{"formula": "HgZn4S2Te3", "sg": "Cm", "case": "-1.5% biaxial strain in the (001) plane", "xc": "DFT-r2SCAN", "atomic volume [Å³/atom]": 25.5}
{"formula": "Cr3Si-type Nb3Al", "case": "-1% axial strain in the [001] direction", "xc": "PET-MAD-S 1.6 (machine-learned potential)", "atomic volume [Å³/atom]": 17.5}
{"formula": "VW2Si6", "sg": "No. 71", "case": "pressure: 16 GPa", "xc": "rev-vdW-DF2", "atomic volume [Å³/atom]": 12.5}
{"formula": "InGa4PAs4", "sg": "No. 160", "case": "pressure: 6 GPa", "xc": "DFT-PBEsol", "atomic volume [Å³/atom]": 21.5}
{"formula": "B2 NiMn", "sg": "Pm-3m", "case": "-1% uniaxial strain along [001]", "xc": "PET-OMat-S (machine-learned potential)", "atomic volume [Å³/atom]": 12.3, "lab value": "unstrained NiMn (Pm-3m): volume 13.23 Å³/atom (diffraction)"}
{"formula": "FeGa2S4", "sg": "P-3m1", "case": "spins alternating (10-10) planes", "xc": "rev-vdW-DF2", "atomic volume [Å³/atom]": 19.8, "lab value": "FeGa2S4 (P-3m1): volume 19.91 Å³/atom (diffraction)"}
{"formula": "L12 NbAl3", "xc": "DFT-PBEsol", "atomic volume [Å³/atom]": 15.6}
{"formula": "Ni3Au3Sn2", "sg": "No. 6", "case": "+1.6% biaxial strain parallel to (001)", "xc": "PET-OMat-S (machine-learned potential)", "atomic volume [Å³/atom]": 16.4}
{"formula": "BaRh2Sn", "sg": "No. 194", "case": "-3% biaxial strain parallel to (10-10)", "xc": "PET-MAD-S 1.6 (machine-learned potential)", "atomic volume [Å³/atom]": 24.5}
{"formula": "Mn2Fe3Co2Pt", "sg": "C2/m", "case": "+2.4% uniaxial strain along [001]", "xc": "PET-OMat-S (machine-learned potential)", "atomic volume [Å³/atom]": 12.6}
{"formula": "V4Re3", "sg": "No. 139", "xc": "DFT-PBEsol", "atomic volume [Å³/atom]": 13.5}
{"formula": "cotunnite-type PbBr2", "sg": "No. 62", "xc": "WC", "atomic volume [Å³/atom]": 29.6, "lab value": "volume 30.32 Å³/atom (diffraction)"}
{"formula": "CaCrCoC2", "sg": "I-4m2", "xc": "DFT-PBEsol", "atomic volume [Å³/atom]": 12.0}
{"formula": "LiLu2NbO6", "sg": "P21/c", "xc": "DFT-HSE06", "atomic volume [Å³/atom]": 11.7}
{"formula": "Fe3Zn", "sg": "No. 166", "case": "spin-restricted", "xc": "DFT-PBEsol", "atomic volume [Å³/atom]": 10.6}
{"formula": "SrMnSn", "sg": "No. 129", "case": "pressure: 0.5 GPa", "xc": "CHGNet 0.3.0 (machine-learned potential)", "atomic volume [Å³/atom]": 27.7, "lab value": "SrMnSn (P4/nmm) at ambient pressure: volume 28.01 Å³/atom (diffraction)"}
{"formula": "CoN", "sg": "F-43m", "xc": "rSCAN", "atomic volume [Å³/atom]": 9.4}
{"formula": "Z-phase NbCrN", "case": "+1.6% biaxial strain parallel to (100)", "xc": "DFT-PBEsol", "atomic volume [Å³/atom]": 11.1, "lab value": "unstrained NbCrN (P4/nmm): volume 11.36 Å³/atom (diffraction)"}
{"formula": "Rh7Sn3", "sg": "No. 12", "xc": "DFT-PBEsol", "atomic volume [Å³/atom]": 15.3}
{"formula": "Au5Zn", "sg": "P-62m", "xc": "DFT-r2SCAN", "atomic volume [Å³/atom]": 17.2}
{"formula": "CuAu-ordered Ga2PAs", "sg": "No. 115", "case": "+2% biaxial strain parallel to (001)", "xc": "GFN1-xTB (tight binding)", "atomic volume [Å³/atom]": 23.6}
{"formula": "C26H18Se2", "sg": "P-1", "case": "at 1 GPa", "xc": "HSE06+D3(BJ)", "atomic volume [Å³/atom]": 9.7, "lab value": "C26H18Se2 (P-1) at ambient pressure: volume 11.06 Å³/atom (292 K, diffraction)"}
{"formula": "Cd5Hg2STe6", "sg": "Cm", "case": "-2.4% biaxial strain in the (001) plane", "xc": "DFT-PBEsol", "atomic volume [Å³/atom]": 31.9}
{"formula": "K2Hf2O5", "sg": "No. 12", "xc": "MACE-MPA-0 (machine-learned potential)", "atomic volume [Å³/atom]": 18.7}